Simulation summary

We ran r2SCAN meta-GGA on AuSbO2 (R-3m) and found that its calculated smallest direct gap is 1.823 eV.

We ran DFT-LDA on BN2Sc (Pmn21) (in the InBN2 lattice) and found that its calculated smallest direct gap is 1.054 eV.

We ran HSE06 hybrid DFT on a two-dimensional structure of Bi2GeTe4 (uniaxial Δa/a0 = +2% at fixed transverse dimensions, with a the shortest lattice vector) and found that its calculated smallest direct gap is 1.417 eV.

We ran GW (G₀W₀@PBE) on 2H-Se2W (+0.8% axial strain in the [1-100] direction) and found that its calculated smallest direct gap is 1.948 eV. Experimentally, unstrained Se2W (P63/mmc) has a smallest direct gap of 1.69 eV (0 K, reflectance of the A exciton).

We ran HSE06@PBE on ordered Sn0.5Si0.5O2 (C2) (-1.2% biaxial strain parallel to (010)) and found that its calculated smallest direct gap is 4.202 eV.

When AsB (F-43m) (in the BP lattice) is calculated with WC, the calculated smallest direct gap is 3.483 eV. When unstrained AsB (F-43m) is measured, the smallest direct gap is 4.12 eV (298 K, ellipsometry).

When ordered Ba0.25Ca0.75O (C2/m) (in the SrCa3O4 lattice) is calculated with revTPSS, the calculated smallest direct gap is 2.831 eV.

We ran PBE0@PBE on HfO3Sr (P4/mbm) and found that its calculated smallest direct gap is 6.367 eV. In experiments on HfO3Sr (Pnma), the band gap is 6.1 eV (film, spectroscopic ellipsometry).

When ZnS (P63mc) (started as P63mc (form 1)) is calculated with HSE06@PBE, the calculated smallest direct gap is 3.324 eV. Experimentally, ZnS (cubic, F-43m) has a band gap of 3.67 eV (298 K).

When cubic AgBr6Cs2In is calculated with AM05 (remark: doubtful: the gap is so narrow that the bands may be crossed or inverted), the calculated smallest direct gap is 0.104 eV. In experiments on it, the optical gap is 2.36 eV (powder, diffuse reflectance).

We ran PBEsol+D3(BJ) on Ba2Bi2Zn (Ibam) (remark: doubtful: the gap is so narrow that the bands may be crossed or inverted) and found that its calculated smallest direct gap is 0.281 eV.

We ran DFT (PBE) on ordered In0.125Al0.875N (Cm) and found that its calculated smallest direct gap is 3.217 eV.

When Tl2As2HfS6 (P-3) is calculated with optB88-vdW, the calculated smallest direct gap is 1.887 eV.

When Br2Ca4NSb (I-4m2) is calculated with PBE+D3, the calculated smallest direct gap is 1.668 eV.

We ran DFT (PBEsol) on C2SiTi (P63mc) (under biaxial strain of +3% in the (0001) plane, other dimensions fixed) and found that its calculated smallest direct gap is 1.260 eV.

We ran HSE06 hybrid DFT on ordered Ge0.875Si0.125 (Amm2) and found that its calculated smallest direct gap is 0.860 eV.

When BaCl6Cs2Pb (P4/mmm) is calculated with PBE+D3, the calculated smallest direct gap is 2.721 eV.

We ran vdW-DF-cx on HfTiSi2C4 (P3m1) and found that its calculated smallest direct gap is 1.011 eV.

We ran PBEsol0 on PbSb2Te4 (R-3m) and found that its calculated smallest direct gap is 1.032 eV.

When MgO3Sn (R32) (+1.2% axial strain in the [11-20] direction) is calculated with GLLB-SC, the calculated smallest direct gap is 4.742 eV.

When Ge2Sc2Te5 (P-3m1) (+1% biaxial strain parallel to (0001)) is calculated with r2SCAN meta-GGA, the calculated smallest direct gap is 0.745 eV.

When 4H-SiC (P63mc) (-3% biaxial strain in the (0001) plane) is calculated with GW (G₀W₀@PBEsol), the calculated smallest direct gap is 4.145 eV. Experiment gives unstrained SiC (3C, F-43m) a smallest direct gap of 5.8 eV (X5v-X1c critical point transition, assigned with band calculation, reflectivity).

When LiIO3 (P63) (+1% uniaxial strain along [0001]) is calculated with HSE06 hybrid DFT, the calculated smallest direct gap is 4.958 eV.

When Ge6Si5Sn (Cm) (+1.2% axial strain in the [100] direction) is calculated with HSE06@PBE, the calculated smallest direct gap is 0.896 eV.